With DFT (r2SCAN), we obtain for ordered ZnTe₀.₁₂₅Se₀.₈₇₅ (space group F-43m) a cell volume per atom of 23.4 A^3/atom.
With r2SCAN+rVV10, we obtain for spinel Mn₂MgO₄ (space group I4₁/amd) a cell volume per atom of 10.8 A^3/atom. In experiments on Mn2MgO4 (I41/amd), the volume is 10.88 Å³/atom (diffraction).